{"compound": "Ga2Ni5Sb", "space_group": "I4/mmm, #139", "method": "rMS-RPBEl", "remark": "doubtful: the average over energy may be far from the value at the Fermi level itself, and can even change the other way", "near-Fermi-level density of states (DOS, window half-width ≈ 0.2 eV) [states/eV per atom]": 0.533}
{"compound": "CoPbO6At", "space_group": "P312", "method": "HSE06", "remark": "doubtful", "computed widest band gap in the vicinity of the Fermi level [eV]": 1.232}
{"compound": "Zn2RhTi3(110)", "space_group": "P4mm, #99", "system": "6.6 Å film", "method": "PBEsol", "work function φ [eV]": 4.51}
{"compound": "ZrS2I2", "space_group": "P-1, #2", "system": "V_S[0] (site 1 of 2), 30-atom cell", "method": "evGW0@r2SCAN", "computed widest band gap in the vicinity of the Fermi level [eV]": 2.653, "computed energy gap between occupied and unoccupied states [eV]": 2.653}
{"compound": "MnMo5Nb6", "space_group": "Immm, #71", "method": "SevenNet-l3i5 (machine-learned potential)", "bulk elastic modulus [GPa]": 204}
{"compound": "MgScCrS4", "space_group": "Imma", "system": "Hf substituting for Sc, 1 in 4", "method": "HSE06", "remark": "doubtful: the moment doesn't fit the electron count, so bands are partly filled on this k-mesh", "computed widest band gap in the vicinity of the Fermi level [eV]": 2.135, "computed energy gap between occupied and unoccupied states [eV]": 0.000, "net spin magnetization integrated over the cell [μB]": 12.5, "highest spin moment of any atom [μB]": 3.133}
{"compound": "MgSc3Fe2", "space_group": "P4/mmm", "system": "(101) surface, 11.9 Å film", "method": "r²SCAN", "mean NN distance [Å]": 2.709, "slab thickness d between the centres of the outermost atoms [Å]": 11.13, "shortest interatomic distance [Å]": 2.536}
{"compound": "Cs5HBr4", "space_group": "Fmmm", "system": "Se substituting for Br (site 2 of 2), 1 in 12", "method": "PBEsol", "highest spin moment of any atom [μB]": 0.551}
{"compound": "CoAgCu5", "space_group": "P1", "system": "Fe substituting for Cu (next to 1 Ag, 1 Co and 10 Cu), 1 in 20", "method": "WC", "near-Fermi-level density of states (DOS, window half-width ≈ 0.4 eV) [states/eV per atom]": 0.754, "DOS spin polarization near EF [%]": -12.79, "net spin magnetization integrated over the cell [μB]": 3.326, "highest spin moment of any atom [μB]": 2.838}
{"compound": "In4As3PS8Se8", "space_group": "C2, #5", "method": "PBEsol", "computed band-gap energy [eV]": 1.08}
{"compound": "LiTiCo4Si2", "space_group": "P4/mmm", "method": "r²SCAN", "near-Fermi-level density of states (DOS, window half-width ≈ 0.4 eV) [states/eV per atom]": 0.425, "DOS spin polarization near EF [%]": 59.26, "highest spin moment of any atom [μB]": 0.446}
{"compound": "2H-WTe2", "system": "Y_W, 1 in 8", "method": "r²SCAN", "remark": "doubtful", "net spin magnetization integrated over the cell [μB]": 0.347, "highest spin moment of any atom [μB]": 0.098}
{"compound": "FeCuTi4Si4", "space_group": "Cm", "method": "PET-OMat-S (machine-learned potential)", "cell volume per atom [Å³/atom]": 14.2}
{"compound": "RuPbTeO6(11-20)", "space_group": "P312, #149", "system": "5.3 Å film", "method": "HSE06", "computed lowest direct bandgap [eV]": 1.566, "highest spin moment of any atom [μB]": 0.000}
{"compound": "AgGaGeSe4", "space_group": "I-4", "system": "Ni substituting for Ga, 1 in 5", "method": "r²SCAN", "net spin magnetization integrated over the cell [μB]": 3, "highest spin moment of any atom [μB]": 1.415}
{"compound": "WC-type ZrSe", "space_group": "P-6m2", "system": "neutral O interstitial, 54-atom cell", "method": "GFN1-xTB (tight binding)", "near-Fermi-level density of states (DOS, window half-width ≈ 0.4 eV) [states/eV per atom]": 2.890}
{"compound": "ZnCu2GeSe4", "space_group": "Fmm2, #42", "method": "BEEF-vdW", "cell volume per atom [Å³/atom]": 23.2, "expt.": "ZnCu2GeSe4 (I-42m): volume = 21.73 Å³/atom (diffraction)"}
{"compound": "Al2BPAs2", "space_group": "P3m1", "system": "(11-20) surface, 5.6 Å film", "method": "PET-OMat-S (machine-learned potential)", "surface formation energy [J m-2]": 0.34}
{"compound": "GaPd2Ca2", "space_group": "C2/c, #15", "method": "r2SCAN+D3(BJ)", "ΔHf [eV/atom]": -0.80}
{"compound": "NiCo3(100)", "space_group": "Pmmn, #59", "system": "4.0 Å film", "method": "PBEsol", "surface formation energy [J m-2]": 2.48}
{"compound": "Zn2MgS3", "space_group": "Cmc21, #36", "system": "V_Zn[0], 48-atom cell", "method": "r²SCAN", "computed widest band gap in the vicinity of the Fermi level [eV]": 3.080, "computed energy gap between occupied and unoccupied states [eV]": 0.000}
{"compound": "Al2Pd", "space_group": "Fm-3m, #225", "system": "Co_Al, 1 in 16", "method": "HSE06", "near-Fermi-level density of states (DOS, window half-width ≈ 0.4 eV) [states/eV per atom]": 0.337, "DOS spin polarization near EF [%]": -0.35, "net spin magnetization integrated over the cell [μB]": 2.216, "highest spin moment of any atom [μB]": 2.115}
{"compound": "CaPS3", "space_group": "R-3, #148", "system": "two-dimensional (2D) nanosheet, 2 layers", "method": "r2SCAN+D4", "me* [mₑ]": 0.63}
{"compound": "CrV5", "space_group": "P63/mmc, #194", "method": "r²SCAN", "near-Fermi-level density of states (DOS, window half-width ≈ 0.4 eV) [states/eV per atom]": 0.626}
{"compound": "AgPdO2(100)", "space_group": "C2/m, #12", "system": "11.5 Å film", "method": "r²SCAN", "surface formation energy [J m-2]": 1.04}
{"compound": "Au2Ti3Zr3", "space_group": "Pmm2, #25", "system": "V_Au[0] (site 1 of 2), 32-atom cell", "method": "WC", "near-Fermi-level density of states (DOS, window half-width ≈ 0.4 eV) [states/eV per atom]": 1.202}
{"compound": "Mo3NbSSe7", "space_group": "P3m1, #156", "system": "Cl_S, 1 in 4", "method": "GFN1-xTB (tight binding)", "near-Fermi-level density of states (DOS, window half-width ≈ 0.4 eV) [states/eV per atom]": 0.389}
{"compound": "Al11RuY", "space_group": "C2/m, #12", "system": "Sr_Y, 1 in 4", "method": "r2SCAN+SOC", "near-Fermi-level density of states (DOS, window half-width ≈ 0.4 eV) [states/eV per atom]": 0.376}
{"compound": "Ca2KRbSb2", "space_group": "P4mm, #99", "method": "PBEsol", "directionally averaged hole effective mass (harmonic mean) [mₑ]": 2.490}
{"compound": "Ti2ScLiO6", "space_group": "Pmc21, #26", "system": "Zn_Li, 1 in 4", "method": "r²SCAN", "lattice parameter a [Å]": 7.494, "length of lattice vector b [Å]": 5.097, "c [Å]": 5.362, "⟨d⟩ from the doped site to its 4 NNs [Å]": 1.984, "ΔV_atom/V_atom [%]": 0.890}
{"compound": "Ge3Te4", "space_group": "C2/m", "method": "HSE03", "near-Fermi-level density of states (DOS, window half-width ≈ 0.4 eV) [states/eV per atom]": 0.372}
{"compound": "Mo2Nb2S7Se", "space_group": "Pm, #6", "system": "N_S (site 2 of 7), 1 in 14", "method": "LDA", "near-Fermi-level density of states (DOS, window half-width ≈ 0.4 eV) [states/eV per atom]": 0.556}